Calculated properties

Compound	Space group	System	Theory	Remark	Result	lab value
hexagonal indium (In)	No. 194	-	DFT (LDA)	-	density of states within about 0.2 eV of the Fermi level 0.445 states/eV per atom	-
monoclinic Pb2CGe	No. 8	-	revTPSS	-	density of states within about 0.2 eV of the Fermi level 0.166 states/eV per atom	-
rhombohedral MoTiCN	No. 160	-	r2SCAN+SOC	-	density of states within about 0.2 eV of the Fermi level 0.371 states/eV per atom; mean Fermi velocity 5.425 10⁵ m/s	-
hexagonal Nb2SeS	No. 187	-	DFT-PBEsol	-	density of states within about 0.2 eV of the Fermi level 0.710 states/eV per atom; mean Fermi velocity 4.634 10⁵ m/s	-
cubic perovskite PbMoO3	Pm-3m	at 4 GPa	DFT-PBE	-	density of states within about 0.2 eV of the Fermi level 0.415 states/eV per atom	-
monoclinic Ti4Si3Ge	No. 10	ε_[001] = +1.6%, uniaxial	DFT-PBEsol	-	density of states within about 0.2 eV of the Fermi level 0.526 states/eV per atom; energy relative to the unstrained cell 1.876 meV/atom; uniaxial stress, positive in tension 2.697 GPa	-
orthorhombic In3AuPAs3	No. 38	-	DFT-PBEsol	-	density of states within about 0.2 eV of the Fermi level 0.354 states/eV per atom	-
tetragonal distrontium iridium tetroxide (Sr2IrO4)	No. 139	-	LDA+U	-	density of states within about 0.2 eV of the Fermi level 0.514 states/eV per atom	-
rhombohedral ZrTi2BaO6	No. 155	at a pressure of 6 GPa	DFT-r2SCAN	-	density of states within about 0.2 eV of the Fermi level 0.357 states/eV per atom; spin polarisation near the Fermi level 89.16 %; largest spin moment on one atom 0.734 μB	-
hexagonal PdCo	No. 187	-	DFT-PBE	-	density of states within about 0.2 eV of the Fermi level 1.046 states/eV per atom; mean Fermi velocity 3.324 10⁵ m/s; spin polarisation near the Fermi level -73.33 %; largest spin moment on one atom 1.976 μB	PdCo (phase not stated): ordered moment 1.97 μB (for Co, neutron diffraction)
hexagonal Zr3Hf	No. 194	+0.8% (0001) biaxial strain	DFT-PBEsol	-	density of states within about 0.2 eV of the Fermi level 0.925 states/eV per atom; mean in-plane stress, positive in tension 1.372 GPa	-
tetragonal NbHfC2	No. 123	-	DFT-PBE	-	density of states within about 0.2 eV of the Fermi level 0.304 states/eV per atom; mean Fermi velocity 7.017 10⁵ m/s	-
fct PtCo	-	-	DFT-r2SCAN	-	density of states within about 0.2 eV of the Fermi level 0.737 states/eV per atom; mean Fermi velocity 4.694 10⁵ m/s; spin polarisation near the Fermi level -59.49 %; largest spin moment on one atom 2.146 μB	ordered moment 1.7 μB (for Co, on a powder)
tetragonal Bi4MnRuBa2	No. 119	+1% (001) biaxial strain	DFT-PBE	doubtful	density of states within about 0.2 eV of the Fermi level 1.109 states/eV per atom; energy relative to the unstrained cell 1.034 meV/atom; mean in-plane stress, positive in tension 0.601 GPa	-
ω-titanium	-	at a pressure of 12 GPa	PW91	-	density of states within about 0.2 eV of the Fermi level 0.943 states/eV per atom	-
NiZnO2	R-3m	-	rev-vdW-DF2	-	density of states within about 0.2 eV of the Fermi level 0.480 states/eV per atom; spin polarisation near the Fermi level -49.17 %; largest spin moment on one atom 1.253 μB	-
TiTa	Cmmm	-	DFT-PBE	-	density of states within about 0.2 eV of the Fermi level 1.784 states/eV per atom; mean Fermi velocity 3.515 10⁵ m/s	-
CuHgCl4	P-4m2	-	PBE+D3(BJ)	doubtful	density of states within about 0.2 eV of the Fermi level 0.345 states/eV per atom; spin polarisation near the Fermi level -58.36 %; largest spin moment on one atom 0.507 μB	-
Pd4GeSi	P-6m2	-	DFT-r2SCAN	-	density of states within about 0.2 eV of the Fermi level 0.452 states/eV per atom	-
L10 NiCu	P4/mmm	-	DFT (LDA)	doubtful	density of states within about 0.2 eV of the Fermi level 1.087 states/eV per atom	-
rhombohedral CoPtOSe	No. 160	+2.25% [1-100] uniaxial strain, lateral dimensions fixed	optB88-vdW	doubtful	density of states within about 0.2 eV of the Fermi level 0.444 states/eV per atom	-
La2HgPbSi2	Imm2	-	DFT-r2SCAN	-	density of states within about 0.2 eV of the Fermi level 0.344 states/eV per atom	-
orthorhombic iron monoboride (FeB)	No. 62	-1% (010) biaxial strain	DFT-PBEsol	-	density of states within about 0.2 eV of the Fermi level 0.806 states/eV per atom; spin polarisation near the Fermi level -78.77 %; largest spin moment on one atom 1.138 μB; energy relative to the unstrained cell 1.732 meV/atom; mean in-plane stress, positive in tension -3.474 GPa	unstrained FeB (Pnma): ordered moment 1.1 μB (for Fe, 4 K, magnetisation)
hexagonal LiC6	No. 191	-	DFT-PBE	-	density of states within about 0.2 eV of the Fermi level 0.170 states/eV per atom	-
PtNi3	Pmmm	+1.6% uniaxial strain along [010]	DFT-PBE	-	density of states within about 0.2 eV of the Fermi level 1.548 states/eV per atom; spin polarisation near the Fermi level -69.73 %; largest spin moment on one atom 0.674 μB	-
bct tin	No. 139	-	DFT (LDA)	-	density of states within about 0.2 eV of the Fermi level 0.545 states/eV per atom; mean Fermi velocity 14.90 10⁵ m/s	-
monoclinic PtCoSi2	No. 4	-	DFT-r2SCAN	-	density of states within about 0.2 eV of the Fermi level 0.372 states/eV per atom	-
A15 V3Pb	Pm-3n	+1.6% uniaxial strain along [111], other dimensions held	DFT-PBE	-	density of states within about 0.2 eV of the Fermi level 1.367 states/eV per atom; energy relative to the unstrained cell 1.785 meV/atom; uniaxial stress, positive in tension 2.333 GPa	-
rhombohedral Al2Zr5C3	No. 166	+1.6% (11-20) biaxial strain	r2SCAN+D3(BJ)	-	density of states within about 0.2 eV of the Fermi level 0.271 states/eV per atom	-
orthorhombic MoWN2	No. 25	-0.5% (010) biaxial strain	PBE+SOC	-	density of states within about 0.2 eV of the Fermi level 0.504 states/eV per atom; mean Fermi velocity 5.529 10⁵ m/s	-
TiTa2W2Cr	C2/m	+1.2% uniaxial strain along [100]	r2SCAN+rVV10	-	density of states within about 0.2 eV of the Fermi level 0.393 states/eV per atom	-
AgGaSSe	-	sheet	BLYP	-	density of states within about 0.2 eV of the Fermi level 0.743 states/eV per atom	-